Computed values

CoGa₂Se₃ (space group P1̄); r²SCAN+rVV10; V/N 23.0 Å^3/atom
Nb4Tc2O15 (space group C2/c); r2SCAN; V/N 11.7 Å^3/atom
BaVO3 (space group Pm-3m); r2SCAN; V/N 12.2 Å^3/atom
Mn₇Rh₈S (space group Pm3̄m); r²SCAN+rVV10; V/N 13.8 Å^3/atom
F₃SnTl (space group Cc); r2SCAN; V/N 20.2 Å^3/atom
Al5N4 (space group P3m1); r2SCAN; V/N 11.2 Å^3/atom
Ga₂Ge₃RuTi₃ (space group Pmmm); r2SCAN; V/N 16.2 Å^3/atom
O₇Os₂Zn₂ (space group I4₁22); r2SCAN; V/N 11.3 Å^3/atom
Co₂FeGa₄ (space group P4/mmm); r2SCAN; V/N 13.2 Å^3/atom
Hf₂O₆Pd (space group Pbcn); r2SCAN; V/N 11.7 Å^3/atom
L10 NiPt (space group P4/mmm); r2SCAN; V/N 13.1 Å^3/atom
MgIn (space group P4/mmm), no spin; r2SCAN; V/N 22.7 Å^3/atom; vs lab value: MgIn (P4/mmm): volume = 23.03 Å³/atom (diffraction)